compound, space group, case, method, remark, result, lab value
CdSnSbBi, R3m, -, PW91, -, average DOS within approximately ±0.2 eV of the Fermi level 0.189 states/eV per atom; avg. Fermi velocity vF 4.472 10⁵ m/s, -
Ni₂PdFe, R3m, -, EAM (force field), -, average volume per atom 12 Å^3/atom, -
PtNi6, C2/m, spins ferromagnetic, DFT (LDA), -, ΔEf 0.0 eV atom⁻¹, -
indium orthoniobate (InNbO₄), I4̄m2, pressure: 15 GPa, PET-OMAD-S (machine-learned potential), -, average volume per atom 13 Å^3/atom, InNbO4 (P2/c) at ambient pressure: volume 11.96 Å³/atom (diffraction)
Hf₂LaKO₆, Pmm2, -, MACE-MPA-0 (machine-learned potential), without LO-TO splitting, ω_max(Γ) 761 1/cm, -
Ga₂Pt₃La, P6/mmm, "(0001) biaxial strain, ε = +3%", DFT-r2SCAN, -, average DOS within approximately ±0.2 eV of the Fermi level 0.396 states/eV per atom; energy relative to the unstrained structure 25.49 meV per atom; mean biaxial stress (tension positive) 7.037 GPa, -
MgZnO2, R3m, -3% biaxial strain in the (0001) plane, DFT-PBE, -, energy relative to the unstrained structure 17.99 meV per atom; mean biaxial stress (tension positive) -7.830 GPa, -
Ag2CdMg, P4/mmm, -, DFT (LDA), doubtful, avg. Fermi velocity vF 13.31 10⁵ m/s, -
Sn₃Ag₂Au₃Pt₄, P3̄m1, pressure: 3 GPa, DFT-PBEsol, -, length of lattice vector a 4.564 angstrom; cell parameter along the c axis 11.35 angstrom; mass per unit volume 15.77 g/cm^3; avg. NN distance rNN 2.744 angstrom; d_min(Au–first shell) 2.737 angstrom; longest Au–neighbour distance in the first coordination sphere 3.282 angstrom, -
Au₂YSi₂, I4/mmm, -, PET-OMAD-S (machine-learned potential), -, average volume per atom 18 Å^3/atom, -
ScGaO3, Cm, -1.6% biaxial strain in the (010) plane, DFT-r2SCAN, -, average volume per atom 11 Å^3/atom, -
CuCoSb₆, Pmn2₁, -, r2SCAN+rVV10, -, average DOS within approximately ±0.4 eV of the Fermi level 0.470 states/eV per atom, -
wurtzite ZnSe, P63mc, -, DFT-HSE06, -, calculated band gap 2.3 eV, "band gap 2.8 eV (wurtzite, 0 K, direct)"
SnMgO₂, P4mm, -, PBE+D3(BJ), -, calculated band gap 1.5 eV, -
VSiC₂, P3m1, "(0001) biaxial strain, ε = -1.6%", DFT-PBEsol, -, lattice strain perpendicular to the (0001) planes 1.156 %, -
K₂Cs, P6₃/mmc, "(0001) biaxial strain, ε = -1%", DFT (LDA), -, length of lattice vector a 8.383 angstrom; cell parameter along the c axis 14.36 angstrom; mass per unit volume 1.604 g/cm^3; avg. NN distance rNN 4.431 angstrom; d_min(Cs–first shell) 4.924 angstrom; longest Cs–neighbour distance in the first coordination sphere 5.373 angstrom, -
NbVS₄, Cmmm, "(001) biaxial strain, ε = +1%", DFT-PBE, -, average DOS within approximately ±0.2 eV of the Fermi level 0.693 states/eV per atom; electron spin polarization in an energy window around EF 26.65 %; maximum site-projected spin moment 0.931 μB; energy relative to the unstrained structure 2.095 meV per atom; mean biaxial stress (tension positive) 1.874 GPa, -
HFeO₂, Cmcm, unrelaxed symmetry: Cmcm, SevenNet-l3i5 (machine-learned potential), -, energy relative to the Pnma phase 19.81 meV per atom, -
Nb₂Zr₂HfN₅, Cm, uniaxial strain ε = +3% along [010], DFT-PBEsol, -, average DOS within approximately ±0.2 eV of the Fermi level 0.328 states/eV per atom; uniaxial normal stress (compression negative) 10.54 GPa, -
AlB₇N₈, Cm, "biaxially strained by +3% in the (001) plane, cell otherwise fixed", GFN1-xTB (tight binding), -, calculated Eg (direct) 3.944 eV, -
Nb₅TaN₆, Pmm2, "(100) biaxial strain, ε = +1%", PET-OMat-S (machine-learned potential), -, energy relative to the unstrained structure 4.859 meV per atom; mean biaxial stress (tension positive) 6.961 GPa, -
MgB2TiO6, R-3, -, DFT-PBE, -, length of lattice vector a 4.691 angstrom; cell parameter along the c axis 14.77 angstrom; mass per unit volume 3.359 g/cm^3; avg. NN distance rNN 1.523 angstrom; d_min(O–first shell) 1.387 angstrom; longest O–neighbour distance in the first coordination sphere 1.387 angstrom, -
BiCu2PS2, I4/mmm, -, MACE-MPA-0 (machine-learned potential), -, C44 2.85 GPa; Poisson's ratio (Hill) 0.375, -
Ni4N, Pm-3m, -, WC, -, calculated band gap 0.0 eV, -